Simulation summary

r2SCAN predicts that Ti2Sn (P63/mmc) has an atomic volume of 18.1 Å3/atom. Measurements on Ti2Sn (P63/mmc) find a volume of 17.81 Å³/atom (diffraction). r2SCAN gives CdGaAlSSe₃ (No. 1) (under biaxial strain of -2% in the (001) plane) an atomic volume of 24.9 Å3/atom. SCAN+rVV10 gives KAgZrF₆ (No. 149) (under 20 GPa pressure) an atomic volume of 12.3 Å3/atom. r2SCAN gives Mg3N2 (R-3c) an atomic volume of 11.9 Å3/atom. LDA gives BaAgP (No. 194) an atomic volume of 24.4 Å3/atom. In the lab, it shows a volume of 25.76 Å³/atom (diffraction). optB88-vdW predicts that Ag2ZnSnSTe3 (Cm) has an atomic volume of 31.0 Å3/atom. PET-MAD-S 1.6 (machine-learned potential) gives Mg₂NiN₂ (No. 12) (under biaxial strain of -1.5% in the (001) plane) an atomic volume of 11.6 Å3/atom. r2SCAN predicts that ordered HgGa₀.₅Al₀.₅ (No. 12) has an atomic volume of 20.7 Å3/atom. PET-MAD-S 1.6 (machine-learned potential) predicts that Ti₂VB₂ (No. 127) has an atomic volume of 11.2 Å3/atom. MACE-MPA-0 (machine-learned potential) gives MgAg₂SnTe₄ (No. 82) ([100] axis strained uniaxially by -2.4%) an atomic volume of 34.5 Å3/atom. PBEsol gives ordered KBr₀.₅Cl₀.₅ (No. 187) an atomic volume of 40.8 Å3/atom. HSE06 gives TiZrCGe (No. 187) an atomic volume of 14.7 Å3/atom. HSE06 predicts that BaS₃ (No. 12) has an atomic volume of 24.7 Å3/atom. In the lab, BaS3 (P21212) shows a volume of 24.16 Å³/atom (diffraction). MS-PBEl gives La₂CdCuSi₂ (No. 187) an atomic volume of 23.2 Å3/atom. WC predicts that CdHg₅S₄Te₂ (No. 156) has an atomic volume of 28.5 Å3/atom. MACE-MPA-0 (machine-learned potential) predicts that Ba3Sc2Cu2O5S2 (I4/mmm) (-0.75% uniaxial strain along [001]) has an atomic volume of 17.0 Å3/atom. MACE-MPA-0 (machine-learned potential) gives CuAl5 (P-62m) an atomic volume of 15.6 Å3/atom. HSEsol predicts that V₄ReCu₃As₄ (No. 107) has an atomic volume of 13.9 Å3/atom. PBEsol gives ordered In₀.₅Al₀.₅Sb (No. 115) (under biaxial strain of +1.6% in the (001) plane) an atomic volume of 32.3 Å3/atom. r2SCAN predicts that ZnO (No. 160) has an atomic volume of 11.8 Å3/atom. Experiment gives ZnO (P63mc) a volume of 11.90 Å³/atom (293 K, diffraction). PBE0-1/3 predicts that MgZn₄STe₄ (No. 82) has an atomic volume of 27.6 Å3/atom. PBEsol gives Sr₂Ca₂AsS₂Cl (No. 44) an atomic volume of 25.8 Å3/atom. PBEsol predicts that Mg₂CdZnSe₄ (No. 115) (under biaxial strain of -1% in the (110) plane) has an atomic volume of 25.5 Å3/atom. WC gives Sc₂CH₂ (No. 164) (under biaxial strain of +1% in the (0001) plane) an atomic volume of 10.6 Å3/atom. PBEsol predicts that MgHgTe2 (R3m) has an atomic volume of 34.0 Å3/atom. SG4 predicts that BaCuAlSi₂ (No. 119) ([001] axis strained uniaxially by +0.8%) has an atomic volume of 19.2 Å3/atom. SOGGA gives NbTi₂RuN₄ (No. 156) an atomic volume of 9.8 Å3/atom. HSE06 gives VCr₃B₈ (No. 191) an atomic volume of 7.8 Å3/atom. PBEsol gives MgZrIrIn (No. 216) an atomic volume of 17.6 Å3/atom. SCAN+rVV10 predicts that LiFeBr₄ (No. 82) (remark: doubtful: it relaxed to a cell whose proportions differ from the given one's by over 8%) has an atomic volume of 29.2 Å3/atom. Stillinger-Weber (force field) gives CdZnSeTe (No. 160) an atomic volume of 27.8 Å3/atom. PBEsol predicts that CsClF₆ (No. 166) (remark: doubtful: two programs disagree under PBEsol) has an atomic volume of 18.3 Å3/atom.